Q: What does DFT (LDA) give for 3R-CuInO₂ (-3% [0001] uniaxial strain)?
A: The computed band gap is 0.77 eV.

Q: What does DFT-r2SCAN give for Mo₄FeNiB₄ [C2/m]?
A: The density of states within about 0.2 eV of the Fermi level is 0.429 states/eV per atom.

Q: What does SevenNet-l3i5 (machine-learned potential) give for InAlO₃ [Pm-3m]?
A: The longitudinal speed of sound in a polycrystal is 7.066 km/s, the transverse speed of sound in a polycrystal is 3.738 km/s and the elastic Debye temperature is 572.3 K.

Q: What does PET-OMAD-S (machine-learned potential) give for ordered Sc₀.₅In₀.₅N [R-3m] (-2.4% biaxial strain parallel to (0001))?
A: The energy relative to the unstrained cell is 18.73 meV/atom and the mean in-plane stress, positive in tension is -10.83 GPa.

Task: estimate the GFN1-xTB (tight binding) result for ordered Ge₀.₁₂₅Si₀.₈₇₅ [R3m] (-0.8% biaxial strain parallel to (0001)).
Answer: computed band gap 0.24 eV

Q: What does non-SCC DFTB (tight binding) give for high quartz (SiO₂) (biaxially strained by +4.5% in the (0001) plane, cell otherwise fixed) (remark: without LO-TO splitting)?
A: The top optical phonon is 1099 cm-1.
As measured, unstrained SiO2 (rutile (stishovite), P42/mnm) has a highest zone-centre phonon of 967 cm⁻¹ (Raman scattering).

Task: estimate the optB88-vdW result for HfTiVN₃ [P-3m1].
Answer: computed band gap 0.00 eV

Q: What does PBE+D4 give for Cd2STe [P3m1] (+1.5% biaxial strain in the (0001) plane) (remark: without LO-TO splitting)?
A: The top optical phonon is 252 cm-1.

Q: What does DFT-PBEsol give for LiNbSe₃ [C2/m]?
A: The energy of formation is -0.78 eV/atom.

Task: estimate the DFT-r2SCAN result for TiSi₃O₈ [P3].
Answer: density 2.069 g/cm³, mean distance to the nearest neighbour 1.627 Å, lattice constant a 5.206 Å, lattice constant c 8.894 Å and mean distance from the Ti site to its 4 nearest neighbours 1.803 Å

Task: estimate the vdW-DF2 result for CaCu5-type LaCo₅ [P6/mmm].
Answer: volume 15.7 Å³/atom
In experiments on LaCo5 (P6/mmm), the volume is 14.96 Å³/atom (diffraction).

Q: What does DFT-PBE give for V₃GaSn [Pnma]?
A: The volume is 17.0 Å³/atom.